Calculated properties

trigonal ZrSi2Ge3 [#156] was studied in HSE06, where its calculated lowest direct band-gap energy E_dir equals 0.862 eV.
orthorhombic Al3PAsSb [#44] was studied in GGA-PBEsol (remark: without LO-TO splitting), where its maximum zone-center phonon frequency (no LO-TO splitting) equals 400 1/cm.
Within GGA-PBEsol, monoclinic AlGa3N4 [#8] (-3% uniaxial strain along [001]) is found to have an a-axis length of 11.61 angstrom, a unit-cell edge length b of 3.198 angstrom, a c-axis lattice parameter of 5.312 angstrom, a ρ_calc of 5.529 g/cc, an average nearest-neighbor distance of 1.907 angstrom and a minimum distance from Ga to its nearest neighbors of 1.918 angstrom.
Within GGA-PBEsol, tetragonal In2CaSi2 [#99] (+1% biaxial strain in the (001) plane) is found to have a strain-induced change in total energy of 1.404 meV atom⁻¹ and an average in-plane normal stress (+ tensile, − compressive) of 0.979 GPa.
CsRbClI [P4mm] was studied in GGA-PBEsol, where its lowest zone-center optical phonon frequency (negative if imaginary) equals 24.46 1/cm, its average electronic part of the relative permittivity equals 2.602, its direction-averaged n(0) equals 1.613 and its birefringence (n_e − n_o) equals -0.010.
trigonal AlIn5N6 [#156] (+1.5% biaxial strain in the (0001) plane) was studied in GGA-PBE, where its strain-induced change in total energy equals 4.745 meV atom⁻¹ and its average in-plane normal stress (+ tensile, − compressive) equals 3.557 GPa.
In the lab, unstrained WS2 (P63/mmc) shows a smallest direct gap of 2.0 eV (300 K, A exciton transition energy, exciton binding not added). hexagonal WS2 [#194] (+1.5% shear strain between [11-20] and [0001]) was studied in HSE06@PBE, where its calculated lowest direct band-gap energy E_dir equals 2.362 eV.
rhombohedral Sn2GeSi7 [#160] (+3% biaxial strain in the (0001) plane) was studied in r²SCAN, where its average DOS within approximately ±0.2 eV of the Fermi level equals 0.028 states/eV per atom, its strain-induced change in total energy equals 21.49 meV atom⁻¹ and its average in-plane normal stress (+ tensile, − compressive) equals 4.799 GPa.
Within GGA-PBEsol, LiCuTa2O6 [R3] is found to have a calculated band gap of 1.15 eV.
Within GGA-PBEsol, monoclinic AlCr2As [#4] (+3% biaxial strain in the (100) plane) (remark: doubtful) is found to have a strain-induced change in total energy of 18.34 meV atom⁻¹.
When GaCuSSe (I-42d) is measured, the band gap is 2.08 eV (experimental value quoted from Samanta). Within HSE06, orthorhombic GaCuSSe [#24] is found to have a calculated band gap of 1.49 eV.
TiWO5 [Pmc21] was studied in PET-OMAD-S (machine-learned potential), where its lowest zone-center optical phonon frequency (negative if imaginary) equals 11.53 1/cm.
Within LDA, rhombohedral ScMn2BiO6 [#146] (-2.4% biaxial strain in the (0001) plane) (remark: doubtful: the gap is so narrow that the bands may be crossed or inverted) is found to have a calculated band gap of 0.13 eV.
orthorhombic PtLi2O2 [#71] (on the lattice of Li2NiO2) was studied in GGA-PBEsol, where its bulk modulus K equals 158 GPa.
tetragonal NbTa2K3O9 [#123] (+1% biaxial strain in the (110) plane) was studied in GGA-PBEsol, where its calculated lowest direct band-gap energy E_dir equals 2.151 eV.
wurtzite CdSe (+2.4% biaxial strain in the (0001) plane) was studied in bond-order (force field), where its strain-induced change in total energy equals 8.617 meV atom⁻¹ and its average in-plane normal stress (+ tensile, − compressive) equals 2.074 GPa.
Within optB88-vdW, tetragonal NiPtFe6 [#123] is found to have a net magnetization of 2.10 μB per atom.
Within GGA-PBE, monoclinic InSc4N5 [#12] is found to have a directionally averaged hole effective mass (harmonic mean) of 0.524 m₀.
CuIn4GaS8 [F-43m] was studied in r²SCAN, where its average DOS within approximately ±0.4 eV of the Fermi level equals 0.056 states/eV per atom.
orthorhombic AlGaInSb3 [#44] (+1% uniaxial strain along [001], other dimensions held) was studied in PBE+D3, where its strain-induced change in total energy equals 0.659 meV atom⁻¹ and its tension-positive uniaxial stress equals 0.655 GPa.
Within GGA-PBEsol, monoclinic SiO2 [#15] (-1.6% biaxial strain in the (010) plane) (remark: doubtful) is found to have a directionally averaged hole effective mass (harmonic mean) of 2.891 m₀.
Within MACE-MPA-0 (machine-learned potential), monoclinic Hg3Ag7HfCa [#6] is found to have a bulk modulus K of 56 GPa.
Within HSE06@PBE, α-quartz-type GaAsO4 is found to have a calculated lowest direct band-gap energy E_dir of 5.199 eV.
Within GFN1-xTB (tight binding), trigonal WSeS [#164] (+1.2% uniaxial strain along [1-100]) is found to have a cell volume per atom of 18.0 Å^3/atom.
Within GGA-PBE, monoclinic WO3 [#14] is found to have a minimum distance from W to its nearest neighbors of 1.787 angstrom and a maximum first-shell bond length around tungsten of 2.148 angstrom.
rhombohedral Hg2SSe [#160] (on the lattice of Cd2SSe) was studied in GGA-PBE, where its lowest zone-center optical phonon frequency (negative if imaginary) equals 19.48 1/cm.
Tl2FeNiO4 [C2/c] was studied in r²SCAN, where its maximum atom-resolved spin moment equals 3.570 Bohr magnetons.
trigonal MoNbCN [#156] (-1.2% biaxial strain in the (0001) plane) was studied in PET-MAD-S 1.6 (machine-learned potential), where its cell volume per atom equals 10.7 Å^3/atom.
In the lab, unstrained Ni13Y3B2 (phase not stated) shows a saturation moment per atom of 0.0139 μB (5 K, in 5 T, weak ferromagnetism). hexagonal Ni13Y3B2 [#191] (+0.5% biaxial strain in the (0001) plane) was studied in GGA-PBEsol, where its net magnetization equals 0.05 μB per atom.
monoclinic Cu3MgS3Se [#6] was studied in GGA-PBE, where its cell volume per atom equals 19.9 Å^3/atom.
trigonal W3Ag2O9 [#164] was studied in PET-OMAD-S (machine-learned potential) (remark: without LO-TO splitting), where its maximum zone-center phonon frequency (no LO-TO splitting) equals 864 1/cm.
Within GGA-PBEsol, rhombohedral Al3Ru [#166] is found to have an average DOS within approximately ±0.2 eV of the Fermi level of 0.458 states/eV per atom and an average Fermi velocity of 7.395 10⁵ m/s.